DFT results

formula; symmetry; system; method; result; observed
Cd8Zn3PdTe12; P1; -; r2SCAN+rVV10; ΔE_f -0.4 eV atom⁻¹; -
YCuW₂O₈; P2/c; -; r²SCAN; cell volume per atom 12 Å³/atom; volume 12.21 Å³/atom (diffraction)
In₆MoO₁₂; R3̄; -; r2SCAN, of the electrons alone, at long wavelengths; "refractive index n 2.279; optical anisotropy Δn 0.081"; -
ordered Hf₀.₂₅Ti₀.₇₅C; C2/m; -; r²SCAN; bulk modulus K 254 GPa; -
SrGe₃; P6₃/mmc; -; r²SCAN; cell volume per atom 24 Å³/atom; -
RhGeTe4; P2/m; -; r2SCAN+rVV10; total magnetic moment per atom 0.0 Bohr magnetons per atom; -
GaAl4Sb5; Imm2; (010) surface, atoms: as cut; band alignment in G0W0 (on r2SCAN's bands); "G₀W₀ ionisation potential (IP) 5.57 eV; EA (G0W0) 3.79 eV"; -
CaLaMnNbO₆; Pc; -; r²SCAN; bulk modulus K 150 GPa; -